tetragonal CuCoNbO$_4$ (space group #91) | DFT-r2SCAN | largest spin moment on one atom 2.640 μB
Sr2RuSnO6 (space group I4/m) | DFT-PBEsol | formation energy -2.07 eV per atom
hexagonal CrNbS$_4$ (space group #187), -0.5% equibiaxial strain in (0001) | rev-vdW-DF2 (remark: doubtful) | density of states within about 0.2 eV of the Fermi level 0.456 states/eV per atom | energy relative to the unstrained cell 0.664 meV/atom | mean in-plane stress, positive in tension -1.220 GPa
Cu2InAlO4 (space group P-3m1), -1% biaxial strain in the (10-10) plane | PET-OMAD-S+D3(BJ) (machine-learned potential) | lowest optical phonon at the zone centre (negative if imaginary) 31.02 cm⁻¹
cubic Cu$_2$Se (space group #224) | revPBE | calculated band gap 1.48 eV; vs lab value: Cu2Se (phase not stated): band gap 1.2 eV (298 K, direct)
orthorhombic GaAlAsBi (space group #24), in the GaAlAsSb lattice | DFT-r2SCAN | bulk modulus 69 GPa
cubic Y$_2$Mn$_2$S$_7$ (space group #227) | DFT (LDA) | largest spin moment on one atom 3.159 μB
trigonal Fe$_2$Ni (space group #164) | EAM (force field) | energy relative to the Cmme structure 55.56 meV/atom
orthorhombic ScInN$_2$ (space group #25), +1.5% (001) biaxial strain, out-of-plane dimension fixed | SCAN | electron effective mass 0.20 electron masses
rhombohedral PbZnSeTe (space group #160) | DFT-PBE | volume 27.1 Å³ per atom
Mg10TlGa (space group C2), -4.5% biaxial strain in the (001) plane | SevenNet-l3i5 (machine-learned potential) | energy relative to the unstrained cell 11.16 meV/atom | mean in-plane stress, positive in tension -1.717 GPa
TiZrBi$_2$Br$_2$, 2D sheet | MS2 | work function 4.40 eV
zinc-blende CdS (space group F-43m) | SevenNet-0 (machine-learned potential) | volume 26.2 Å³ per atom; vs lab value: volume 24.81 Å³/atom (diffraction)
BaO2 (space group Cmcm) | DFT-HSE06 | calculated smallest direct gap 4.173 eV
tetragonal CuAl$_2$ (space group #139) | DFT-PBEsol (remark: without LO-TO splitting) | highest zone-center phonon 277 cm⁻¹
rhombohedral Al$_4$HfZrC$_5$ (space group #160) | SevenNet-l3i5 (machine-learned potential) | bulk modulus 176 GPa